Calculated properties

* tetragonal BeZnSe2 (P-4m2, #115): MACE-MPA-0 (machine-learned potential) average volume per atom 20.5 Å3/atom
* hexagonal K2HfH6 (P-62m, #189), biaxially strained by +1.5% in the (0001) plane: DFT (PBEsol) average volume per atom 12.6 Å3/atom
* tetragonal Cs2HgGeSe4 (I-42m, #121): WC average volume per atom 31.7 Å3/atom
* cubic CuCoZnGa (F-43m, #216): MACE-MPA-0 (machine-learned potential) average volume per atom 12.4 Å3/atom
* YZnAsO (R-3m): r2SCAN meta-GGA average volume per atom 17.4 Å3/atom
* YCuOSe (P4/nmm), at 5 GPa: DFT (PBEsol) average volume per atom 15.1 Å3/atom
* cubic HgF2: DFT (PBEsol) average volume per atom 14.2 Å3/atom [expt.: volume 14.17 Å³/atom (diffraction)]
* triclinic K6B2SbAsP2 (P1, #1): r2SCAN meta-GGA average volume per atom 31.6 Å3/atom
* trigonal Si3Ge2Sn (P3m1, #156), under uniaxial strain of -2.4% in the [0001] direction: HSE06 hybrid DFT average volume per atom 22.8 Å3/atom
* monoclinic Al4TeSe2S (Pm, #6): MACE-MPA-0+D3(BJ) (machine-learned potential) average volume per atom 25.3 Å3/atom
* hexagonal SrO (P63/mmc, #194): DFT (PBEsol) average volume per atom 16.5 Å3/atom [expt.: SrO (Fm-3m): volume 17.01 Å³/atom (diffraction)]
* Ge3Sn2C3 (Fmm2): r2SCAN meta-GGA average volume per atom 16.4 Å3/atom
* Cu3PS4 (P-43m): DFT (PBEsol) average volume per atom 16.8 Å3/atom [expt.: Cu3PS4 (Pmn21): volume 17.52 Å³/atom (diffraction)]
* tetragonal Hf2WB2 (P4/mbm, #127): BEEF-vdW average volume per atom 13.5 Å3/atom
* orthorhombic La4NiAl3 (Pmm2, #25): HSE06 hybrid DFT average volume per atom 27.8 Å3/atom
* rhombohedral AgIn2 (R-3m, #166): DFT (PBEsol) average volume per atom 22.1 Å3/atom [expt.: AgIn2 (I4/mcm): volume 22.17 Å³/atom (diffraction)]
* monoclinic MgHg3RhNi (C2/m, #12), pressurized to 8 GPa: DFT (PBEsol) average volume per atom 18.3 Å3/atom
* rhombohedral Ge2Pb7C (R3m, #160): r2SCAN meta-GGA average volume per atom 32.9 Å3/atom
* Al2PAs (R-3m), +0.8% biaxial strain in the (0001) plane: r2SCAN meta-GGA average volume per atom 17.3 Å3/atom
* orthorhombic Al3BP4 (Pmm2, #25): HSE06 hybrid DFT average volume per atom 18.1 Å3/atom
* monoclinic Ba4AsI5 (C2/m, #12): r2SCAN meta-GGA average volume per atom 49.5 Å3/atom
* tetragonal Cd3Ir2Ag (P4/mmm, #123): r2SCAN meta-GGA average volume per atom 17.1 Å3/atom
* Ga2AlAs3 (I-4m2), +2% biaxial strain in the (001) plane: GFN1-xTB (tight binding) average volume per atom 23.6 Å3/atom
* monoclinic Ba2N2H (C2/c, #15): SevenNet-0 (machine-learned potential) average volume per atom 21.9 Å3/atom